Computed values

Crystal  Space group  observed  Theory  Remark  Result
AuZn3  Pm-3m  -  DFT-PBE  -  calculated density 10.51 g/cm³; avg. NN distance r_NN 2.801 angstrom; lattice constant a 3.961 angstrom; mean bond length between the Zn site and its 12 nearest neighbours 2.801 angstrom
O3-NaCrO2  -  a = 2.972, c = 15.965 Å (O3-type layered, 300 K, hexagonal setting, synchrotron powder XRD)  DFT-PBEsol  not the ground state  calculated density 4.375 g/cm³; avg. NN distance r_NN 2.093 angstrom; lattice constant a 2.986 angstrom; lattice parameter c 15.78 angstrom; mean bond length between the Cr site and its 6 nearest neighbours 2.007 angstrom
NbFeSb  F-43m  a = 5.949 Å (polycrystal, 95.1% dense, X-ray diffraction)  DFT-PBE  -  calculated density 8.495 g/cm³; avg. NN distance r_NN 2.580 angstrom; lattice constant a 5.958 angstrom; mean bond length between the Fe site and its 8 nearest neighbours 2.580 angstrom
TiGeO4  P63mc  -  DFT-PBEsol  -  calculated density 2.256 g/cm³; avg. NN distance r_NN 1.748 angstrom; lattice constant a 5.771 angstrom; lattice parameter c 9.416 angstrom; mean bond length between the Ge site and its 4 nearest neighbours 1.738 angstrom
CdHfO3  R3c  -  DFT-PBEsol  -  calculated density 8.888 g/cm³; avg. NN distance r_NN 2.082 angstrom; lattice constant a 5.524 angstrom; mean bond length between the Hf site and its 6 nearest neighbours 2.090 angstrom
Sc4HgPb  P-6m2  -  DFT-PBEsol  -  calculated density 7.351 g/cm³; avg. NN distance r_NN 2.941 angstrom; lattice constant a 4.989 angstrom; lattice parameter c 6.159 angstrom; mean bond length between the Hg site and its 11 nearest neighbours 3.125 angstrom
HgGa2S4  P1  HgGa2S4 (defect chalcopyrite, I-4): density 5 g/cm³  DFT-PBEsol  -  calculated density 5.069 g/cm³; lattice constant a 6.581 angstrom; b 6.589 angstrom; lattice parameter c 7.551 angstrom
GaSr2VO6  P4/mmm  -  DFT-PBE  -  calculated density 5.465 g/cm³; avg. NN distance r_NN 2.059 angstrom; lattice constant a 3.888 angstrom; lattice parameter c 7.879 angstrom; mean bond length between the Ga site and its 6 nearest neighbours 1.999 angstrom
CuPt-ordered Ga2PAs  -  -  DFT-PBE  -  calculated density 4.579 g/cm³; avg. NN distance r_NN 2.411 angstrom; lattice constant a 3.977 angstrom; lattice parameter c 19.49 angstrom; mean bond length between the Ga site and its 4 nearest neighbours 2.436 angstrom
TaWTe4  P-6m2  -  rev-vdW-DF2  -  calculated density 9.154 g/cm³; avg. NN distance r_NN 2.775 angstrom; lattice constant a 3.618 angstrom; lattice parameter c 14.01 angstrom; mean bond length between the Ta site and its 6 nearest neighbours 2.795 angstrom
CrNbCSi  R3m  -  DFT-PBEsol  -  calculated density 6.294 g/cm³; avg. NN distance r_NN 2.165 angstrom; lattice constant a 2.970 angstrom; lattice parameter c 19.16 angstrom; mean bond length between the Cr site and its 3 nearest neighbours 1.946 angstrom
GaAlAs2  P2/m  -  DFT-PBEsol  -  calculated density 4.372 g/cm³; avg. NN distance r_NN 2.467 angstrom; lattice constant a 6.953 angstrom; b 4.018 angstrom; lattice parameter c 7.094 angstrom; conventional unit cell angle β 109.1 deg
Ga2NP  P3m1  -  DFT-PBEsol  -  calculated density 4.932 g/cm³; avg. NN distance r_NN 2.064 angstrom; lattice constant a 3.503 angstrom; lattice parameter c 5.842 angstrom; average first-shell bond length around the Ga site 2.059 angstrom
Sr2ZrHfO6  I4/m  -  DFT-PBE  -  calculated density 6.391 g/cm³; avg. NN distance r_NN 2.197 angstrom; lattice constant a 5.797 angstrom; lattice parameter c 8.364 angstrom; shortest interatomic distance involving Zr 2.101 angstrom
CdHg4S5  R3m  -  DFT-PBEsol  -  calculated density 7.077 g/cm³; avg. NN distance r_NN 2.538 angstrom; lattice constant a 4.150 angstrom; lattice parameter c 50.74 angstrom; mean bond length between the Hg site and its 4 nearest neighbours 2.543 angstrom
Au4Si3  R-3m  -  PBE+D3(BJ)  -  calculated density 11.90 g/cm³; avg. NN distance r_NN 2.462 angstrom; lattice constant a 3.145 angstrom; lattice parameter c 42.60 angstrom; average first-shell bond length around the Si site 2.518 angstrom